Task: estimate the PBEsol result for Mg4ZnSe5 in R3m.
Answer: calculated smallest direct gap 1.874 eV

Task: estimate the MACE-MPA-0 (machine-learned potential) result for Cd2HgS4Zn in Cm.
Answer: bulk modulus 53 GPa

Task: estimate the PBEsol result for MnFe4Pt3 in Pm (+2% biaxial strain in the (001) plane, other dimensions held).
Answer: density of states within about 0.4 eV of the Fermi level 1.015 states/eV per atom, largest spin moment on one atom 2.947 μB, energy relative to the unstrained cell 13.32 meV/atom and mean in-plane stress, positive in tension 7.931 GPa

Q: What does LDA give for Co2CuAl3 in P4/mmm (+1.5% biaxial strain in the (100) plane, other dimensions held)?
A: The calculated band gap is 0.0 eV.

Task: estimate the r2SCAN result for Ba2Ge4NiPtRu2 in P-4m2 (+0.75% biaxial strain in the (001) plane).
Answer: density of states within about 0.2 eV of the Fermi level 0.341 states/eV per atom and mean in-plane stress, positive in tension 0.949 GPa

Q: What does MACE-MPA-0 (machine-learned potential) give for AgAuMg in I4mm?
A: The volume is 18 Å³ per atom.

Task: estimate the r2SCAN+D3(BJ) result for CuFS in C2/m (remark: doubtful).
Answer: volume 14 Å³ per atom

Q: What does MACE-MPA-0 (machine-learned potential) give for MgO8P2Ti in C2/m?
A: The shear modulus (Hill average) is 58.69 GPa, the Young's modulus (Hill average) is 139.1 GPa, the Poisson's ratio (Hill average) is 0.185, the longitudinal speed of sound in a polycrystal is 6.934 km/s, the transverse speed of sound in a polycrystal is 4.310 km/s and the elastic Debye temperature is 627.0 K.

Q: What does r2SCAN give for Cu2MoO4 in Fd-3m (remark: doubtful)?
A: The hole mass (harmonic mean over directions) is 2.237 m_e.

Q: What does r2SCAN give for trititanium aluminide in P63/mmc (+1.2% biaxial strain in the (10-10) plane)?
A: The volume is 17 Å³ per atom.
In the lab, unstrained Ti3Al (P63/mmc) shows a volume of 16.72 Å³/atom (300 K, diffraction).

Q: What does EAM (force field) give for AlAuTi in P63/mmc (+1.5% biaxial strain in the (10-10) plane)?
A: The volume is 18 Å³ per atom.

Task: estimate the mBEEF result for Ni2AgAl3 in P3m1.
Answer: volume 14 Å³ per atom

Task: estimate the r2SCAN result for FeF3 in Pm-3m (spins up-up-down-down).
Answer: largest spin moment on one atom 4.066 μB and energy relative to the parallel start -42.30 meV per Fe atom
In experiments on FeF3 (Fd-3m), the ordered moment is 3.32 μB (for Fe, by neutron scattering).

Task: estimate the r2SCAN result for Ge3Si4Sn in Pmm2 (+4.5% biaxial strain in the (010) plane) (remark: without LO-TO splitting).
Answer: highest zone-center phonon frequency 385 cm⁻¹

Task: estimate the DD-r2SCANH result for Cl6InNa3 in R3.
Answer: calculated smallest direct gap 7.286 eV

Task: estimate the LDA result for ScPd6Te in P4/mmm.
Answer: volume 15 Å³ per atom